Benchmark for NH4OCN (P4/nmm)

Formation energy: calculated: r²SCAN+rVV10 -0.524 eV/atom | expt.: -74.7 kcal/mol, or -0.405 eV/atom (formation enthalpy, cyanate, single crystal)
Density: calculated: r²SCAN+rVV10 1.45 g/cm³; r²SCAN+D3(BJ) 1.46 g/cm³ | expt.: 1.342 g/cm³ (293 K); 1.34 g/cm³
Lattice constant c: calculated: r²SCAN+D3(BJ) 5.542 Å | expt.: 5.57 Å (tetragonal, 298 K); 5.551 Å